{"formula": "TaMoCN", "sg": "P3m1", "case": "Ti substituting for Ta (next to 6 C), 1 in 8", "xc": "SevenNet-l3i5 (machine-learned potential)", "substitution energy [eV]": -1.23}
{"formula": "Sn6As3I2Cl", "sg": "C2/m", "case": "neutral I vacancy, 36-atom cell, from the pure elements", "xc": "PET-OMAD-S (machine-learned potential)", "energy of formation [eV]": 1.72}
{"formula": "Li₅TlIn", "sg": "R3m, No. 160", "xc": "LDA", "mean density of states in a window of roughly ±0.4 eV centred on E_F [states/eV per atom]": 0.325}
{"formula": "WMoSe₂Te₂", "sg": "P3m1, No. 156", "case": "Bi incorporated on the Te sublattice (Bi_Te) (next to 3 W), 1 out of 8", "xc": "HSE06", "remark": "doubtful", "total magnetization of the cell [μ_B]": 0.500, "largest atomic spin magnetic moment [μ_B]": 0.096}
{"formula": "Ti", "sg": "P6/mmm", "case": "(0001) surface, 10.4 Å film", "expt.": "Ti (phase not stated): mean surface energy 1.69 J/m² (at the melting point)", "xc": "MACE-MPA-0 (machine-learned potential)", "E_surf [J m-2]": 2.39}
{"formula": "Pb7S6Se", "sg": "C2/m", "case": "(110) surface, 8.3 Å film", "xc": "PBEsol", "remark": "doubtful: it includes the strain energy of another functional's geometry", "E_surf [J m-2]": 0.41}
{"formula": "hexagonal nickel(II) telluride", "case": "neutral H interstitial defect (Hᵢ), Ni-rich case, periodic cell with 32 atoms", "xc": "PBEsol", "energy of formation [eV]": 0.89}
{"formula": "ZnAg₃", "sg": "P6₃/mmc, No. 194", "case": "neutral Ag-on-Zn antisite defect (Ag_Zn), Ag-rich case, periodic cell with 24 atoms", "xc": "PBEsol", "energy of formation [eV]": 0.04}
{"formula": "BaSrRuO₄", "sg": "I4mm, No. 107", "xc": "MACE-MPA-0 (machine-learned potential)", "min. optical phonon freq. at Γ (imag. as negative) [cm^-1]": 88.67}
{"formula": "w-boron nitride", "case": "Si incorporated on the B sublattice (Si_B), 1 out of 18", "xc": "LDA", "remark": "doubtful", "total magnetization of the cell [μ_B]": 0.000, "largest atomic spin magnetic moment [μ_B]": 0.000}
{"formula": "Ga2AlP2As", "sg": "P3m1", "case": "Pb substituting for Ga (next to 1 As and 3 P), 1 in 8", "xc": "LDA", "remark": "doubtful: the moment doesn't fit the electron count, so bands are partly filled on this k-mesh", "total magnetization of the cell [μ_B]": 0.583, "largest atomic spin magnetic moment [μ_B]": 0.069}
{"formula": "moganite (silica)", "sg": "C2/c, No. 15", "expt.": "volume 12.67 Å³/atom (298 K, diffraction)", "xc": "non-SCC DFTB (tight binding)", "volume per atom [Å3/atom]": 12.6}
{"formula": "HfWO₄", "sg": "P1̄, No. 2", "xc": "PBE", "min. optical phonon freq. at Γ (imag. as negative) [cm^-1]": 115.8}
{"formula": "HfSSe", "sg": "P2/m", "case": "sheet, 1 layer", "xc": "LDA", "electron affinity χ [eV]": 5.47}
{"formula": "LiMg₂Ga", "sg": "Fm3̄m, No. 225", "case": "neutral Li-on-Ga antisite defect (Li_Ga), 32-atom supercell", "xc": "r2SCAN+rVV10", "mean density of states in a window of roughly ±0.4 eV centred on E_F [states/eV per atom]": 0.203}
{"formula": "K₂TaNbO₆", "sg": "Amm2, No. 38", "case": "neutral O vacancy (V_O) (site 3 of 5), 30-atom supercell, elemental reference states", "xc": "WC", "remark": "doubtful: it includes the strain energy of another functional's geometry", "energy of formation [eV]": 5.97}